Calculated properties

SnHfO₄ (Cmmm, No. 65)
functional: PBE
lowest zone-center optical phonon frequency (negative if imaginary): 117.2 cm-1
relative permittivity ε_r (electronic contribution, averaged over directions): 4.526
orientationally averaged refractive index in the long-wavelength limit: 2.127

BaSnO₂S (P4/mmm, No. 123), 2.5 GPa
functional: PBE
volumetric strain: -2.719 %

HfSi2GeO8 (P-1)
functional: LDA+U
harmonic average of the effective mass of holes over crystal directions: 1.523 m₀

MgNiO₂ (R3̄m, No. 166)
functional: MACE-MPA-0 (machine-learned potential)
cell volume per atom: 9.7 Å³ per atom

GeSiO₄ (C222₁, No. 20)
functional: PBE0
calculated smallest direct gap: 7.145 eV

Ni₂Cu₃Al₂ (R3m, No. 160), biaxially strained by -1% in the (0001) plane
functional: PBEsol
remark: doubtful
strain component in the direction normal to (0001): 0.683 %

Ba₂Bi₂O₅ (P2₁/c, No. 14), biaxially strained by -2.4% in the (001) plane
functional: r²SCAN
cell volume per atom: 18.4 Å³ per atom

Ta₂W (Fmmm, No. 69), ε_[100] = +0.75%, uniaxial
functional: LDA
calculated band-gap energy: 0.00 eV

TiO₂ (P4₂/nmc, No. 137), in the HfO₂ lattice
functional: GW (G0W0 from PBE)
calculated smallest direct gap: 3.248 eV
observed: unstrained TiO2 (anatase, I41/amd): smallest direct gap = 3.5 eV

Cu3Au-type Pt₃Sn
functional: RPBE+SOC
mean density of states in a window of roughly ±0.2 eV centred on E_F: 0.293 states/eV per atom
average Fermi velocity: 2.524 10⁵ m/s

HfNb₂ZrSi₄ (Pmmm, No. 47), 10 GPa
functional: PBEsol
cell volume per atom: 15.3 Å³ per atom

Zn₃Sb₂ (Pn3̄m, No. 224)
functional: PBEsol
cell length a: 6.250 Å
crystallographic density D_x: 5.981 g cm⁻³
average nearest-neighbor distance: 2.706 Å
observed: Zn3Sb2 (phase not stated): density = 6.48 g/cm³ (single crystal, specific gravity)

Co₂NiCu₂Al₅ (P4mm, No. 99), biaxially strained by +1.5% in the (001) plane
functional: PBEsol
cell volume per atom: 12.1 Å³ per atom

Al₃B₅N₈ (Imm2, No. 44)
functional: LDA
cell volume per atom: 9.5 Å³ per atom

K₂CdF₂Cl₂ (P4/mmm, No. 123)
functional: r²SCAN+rVV10
effective mass of electrons: 0.49 m₀

zinc-blende InSb (F4̄3m, No. 216), uniaxial strain ∥ [001]: +2%, transverse dimensions constant
functional: PBE+D3(BJ)
remark: without LO-TO splitting
ω_max(Γ): 169 cm-1
observed: unstrained InSb (F-43m): highest zone-centre phonon = 179.5 cm⁻¹ (300 K, THz-TDS and far-FTIR reflectivity)

Fe₂CoPd (Pmmm, No. 47), biaxially strained by -0.5% in the (010) plane
functional: PBEsol
mean density of states in a window of roughly ±0.4 eV centred on E_F: 0.798 states/eV per atom
near-E_F spin polarization: -57.77 %
maximum spin magnetic moment on a single atom: 2.786 μB
E(ε) − E(0): 0.275 meV per atom
half-trace of the in-plane stress tensor (compression negative): -0.818 GPa

CdAsTe₃ (C2/m, No. 12)
functional: PBE+D3(BJ)
shortest As–X distance (X in the first shell): 2.531 Å
distance from As to its farthest first-shell neighbor: 2.571 Å

full-Heusler NbFe₂Al, +1.5% (001) biaxial strain, out-of-plane dimension fixed
functional: PBEsol
calculated band-gap energy: 0.19 eV

Pb₃Ti₂SnO₉ (Pm, No. 6)
functional: r²SCAN0
calculated smallest direct gap: 4.531 eV

YAl4N5 (I4/m)
functional: PBE
crystallographic density D_x: 4.457 g cm⁻³
average nearest-neighbor distance: 1.988 Å
cell length a: 6.669 Å
cell parameter along the c axis: 4.470 Å
Al-site bond length averaged over the 6 nearest neighbours: 2.128 Å

VSeTe, 2D sheet, -0.5% in-plane biaxial strain
functional: PBEsol
maximum spin magnetic moment on a single atom: 0.996 μB

ScGaN₂ (R3̄m, No. 166)
functional: PBE
lowest zone-center optical phonon frequency (negative if imaginary): 124.5 cm-1
relative permittivity ε_r (electronic contribution, averaged over directions): 9.079
orientationally averaged refractive index in the long-wavelength limit: 3.013
Δn (n_e − n_o): -0.057

ZrSiTe (P4/nmm, No. 129), ε_[110] = -3%, uniaxial
functional: LDA
tension-positive uniaxial stress: -6.399 GPa